Simulation summary

Within SevenNet-l3i5 (machine-learned potential), HfPdSi (Pnma) is found to have a formation energy of -1.0 eV per atom.

Within DFT (r2SCAN), a two-dimensional (2D) nanosheet of CdI2-type HfSe2 (5 layers) is found to have a computed band gap of 0.7 eV. Measurements on bulk HfSe2 (P-3m1) find a band gap of 1.1 eV.

the magnesium zinc fluoride MgZnF4 (Cmmm) was studied in HSE06@PBE, where its computed band gap equals 7.7 eV.

Within DFT (PBEsol), the (10-10) facet of titanium molybdenum nitride TiMoN2 (P-3m1) (12.3 Å film) is found to have a surface energy of 1.8 J/m².

Within PET-MAD-S 1.6 (machine-learned potential), the (1 1 0) facet of NiCuAl2 intermetallic (P4/mmm) (10.4 Å film) is found to have a surface energy of 1.4 J/m².

Within DFT (PBE), the rhodium cadmium lead germanide Rh2CdPbGe2 (Cm) (remark: doubtful: the cell and its end members may not have kept one structure) is found to have an energy of mixing from Rh2CdPb3 and Rh2CdGe3 in the Fmm2 structure of 44.82 meV/atom.

Within DFT (PBE), the (10-10) surface of ZrN (P63/mmc) (11.0 Å film) (remark: doubtful: it includes the strain energy of another functional's geometry) is found to have a surface energy of 2.0 J/m².

Within DFT (PBEsol), the (11-20) facet of LiBaBi intermetallic (P-6m2) (9.7 Å film) is found to have a computed band gap of 0.2 eV.